According to DFT-PBEsol, Mo$_{2}$TaNbAs$_{6}$ in #8 (at 12 GPa) has a calculated band gap E$_{g}$ of 0.00 eV.
According to MGGAC, Mn$_{2}$CrSi in #139 has a density of electronic states g(E) within roughly 0.2 eV on either side of the Fermi level of 0.593 states/eV per atom, a spin polarization ratio near the Fermi energy of -20.18 % and a largest on-site spin moment of 2.375 μ_B.
According to DFT-HSE06, SrZrN2 in I-42d (at 6 GPa) has a calculated minimum direct band gap of 3.753 eV and a hole effective mass (harmonic mean over directions) of 0.943 m_e.
At the DFT-HSE06 level, Na$_{2}$PbZn$_{2}$S$_{4}$ in #12 shows a calculated band gap E$_{g}$ of 2.21 eV.
At the HSE06@PBE level, SbInF6 in R-3 shows a calculated band gap E$_{g}$ of 4.34 eV.
According to GW (G0W0@r2SCAN), HgCr2O4 in I41/amd has a calculated band gap E$_{g}$ of 1.77 eV.
According to PET-MAD-S 1.6 (machine-learned potential), SnSi$_{4}$ in #119 (-1% biaxial strain in the (001) plane) has a V/N of 22.5 Å3/atom.
According to rSCAN, Cs$_{2}$ZnClI$_{3}$ in #71 (on the lattice of Cs2CdClI3) has a hole effective mass (harmonic mean over directions) of 3.822 m_e.
According to DFT-r2SCAN, Ge$_{2}$Sn$_{3}$ZnO$_{6}$ in #99 (at 0.5 GPa) has a calculated minimum direct band gap of 1.345 eV.
Measurements on unstrained UIr (P21) find a volume of 20.57 Å³/atom (diffraction). According to DFT-PBEsol, UIr in #14 (+3% uniaxial strain along [010]) has a V/N of 19.7 Å3/atom.
At the DFT-HSE06 level, Mn$_{6}$FeInO$_{2}$ in #225 shows a largest on-site spin moment of 4.078 μ_B.
According to DD-r2SCANH, AuAgC$_{4}$N$_{4}$ in #13 has a calculated minimum direct band gap of 5.463 eV.
At the DFT (LDA) level, C$_{4}$H$_{6}$N$_{2}$Se$_{3}$ in #14 shows a m$_{e}$* of 2.74 m_e.
At the DFT-PBEsol level, Cd$_{7}$BeS$_{6}$Se$_{2}$ in #156 shows a calculated band gap E$_{g}$ of 0.67 eV.
At the DD-RSH-CAM level, C4H12Br6O4Ta2 in P-1 (-1.5% biaxial strain in the (001) plane) shows a calculated band gap E$_{g}$ of 5.03 eV.
At the PET-OMAD-S (machine-learned potential) level, In2Al4As5Sb in P3m1 shows a V/N of 25.6 Å3/atom.
According to DFT-r2SCAN, In$_{4}$Ga$_{2}$AlP$_{7}$ in #160 (+1% uniaxial strain along [1-100], other dimensions held) has a m$_{e}$* of 0.12 m_e.
At the GFN1-xTB (tight binding) level, Ga$_{2}$Al$_{4}$P$_{5}$As in #156 (-1.5% biaxial strain in the (0001) plane) shows a strain energy per atom of 4.351 meV per atom and a mean biaxial stress (tension positive) of -2.323 GPa.
At the DFT-PBEsol level, Zn4In2AsPN8 in Pm shows a m$_{e}$* of 0.19 m_e.
At the r2SCAN-L level, Pd$_{3}$TeSe$_{5}$ in #146 shows a density of electronic states g(E) within roughly 0.2 eV on either side of the Fermi level of 0.422 states/eV per atom.
In experiments on Ti2Sn (P63/mmc), a = 4.653, c = 5.7 Å (diffraction). At the DFT-r2SCAN level, Ti$_{2}$Sn in #194 shows a lattice parameter a of 4.730 Å, a lattice parameter c of 5.621 Å, a volumetric mass density of 6.540 g/cm³, an average nearest-neighbor distance of 2.757 Å, a shortest Sn nearest-neighbour distance of 2.731 Å and a longest Sn bond length in the first coordination shell of 3.071 Å.
According to rev-vdW-DF2, Cr$_{2}$S$_{2}$ClI in #25 has a largest on-site spin moment of 2.922 μ_B.
At the DFT-PBEsol level, a two-dimensional crystal of ScSb$_{3}$Se$_{4}$Te$_{2}$ (+3% uniaxial strain in its plane, at right angles to a shortest lattice vector) shows a hole effective mass (harmonic mean over directions) of 0.487 m_e, a strain energy per atom of 4.647 meV per atom and a 2D uniaxial stress σ (positive in tension) of 1.759 N/m.
At the DFT-r2SCAN level, Pb$_{2}$HgS$_{3}$ in #71 shows a volumetric mass density of 7.925 g/cm³, an average nearest-neighbor distance of 2.818 Å, a lattice parameter a of 4.086 Å, a length of lattice vector b of 5.960 Å, a lattice parameter c of 12.24 Å and a mean S-site bond distance (CN = 6) of 2.920 Å.
In experiments on InSb (F-43m), the formation enthalpy is -34.1 kJ/mol, or -0.1767 eV/atom (298 K, tin solution calorimetry). According to PET-MAD-S 1.6 (machine-learned potential), zinc-blende InSb in #216 has a ΔE$_{f}$ of -0.24 eV atom⁻¹.
At the HISS level, Zr8Ir5RhPd2 in Cm (on the lattice of Zr8Ir5RhCo2) shows a density of electronic states g(E) within roughly 0.4 eV on either side of the Fermi level of 0.506 states/eV per atom.
At the DFT-r2SCAN level, CdGeO$_{3}$ in #167 (on the lattice of ZnGeO3) shows a calculated band gap E$_{g}$ of 2.70 eV.
At the SevenNet-0 (machine-learned potential) level, Sr$_{6}$SnO$_{8}$ in #225 shows a longitudinal wave velocity of the polycrystalline aggregate of 5.593 km/s, a transverse elastic wave velocity in the polycrystal of 3.184 km/s and a Θ$_{D}$ (elastic) of 403.7 K.
At the DFT-PBEsol level, CdHg4Se3STe in C2221 (+1% biaxial strain in the (010) plane) shows a V/N of 29.2 Å3/atom.
According to HSE06+D3, Al$_{2}$SeSCl$_{2}$ in #6 (+1.2% uniaxial strain along [010]) has an onset energy of strong light absorption (abs. coeff. 10/μm) of 5.367 eV, a reflectance (589 nm) of 10.60 %, a refractive index n (λ = 589 nm) of 1.966, an Im(ñ) at 589 nm of 0.000, a refractive index n (λ = 193 nm) of 2.820 and an Im(ñ) at 193 nm of 0.605.
According to DFT-HSE06, Sr$_{2}$ZnPSb in #36 (at 4 GPa) has an onset energy of strong light absorption (abs. coeff. 10/μm) of 2.209 eV, a reflectance (589 nm) of 32.57 %, a refractive index n (λ = 589 nm) of 3.610, an Im(ñ) at 589 nm of 0.402, a refractive index n (λ = 193 nm) of 1.368 and an Im(ñ) at 193 nm of 2.051.
According to DFT-PBEsol, CoAu$_{5}$Al$_{2}$Bi$_{2}$ in #156 has a density of electronic states g(E) within roughly 0.2 eV on either side of the Fermi level of 0.398 states/eV per atom.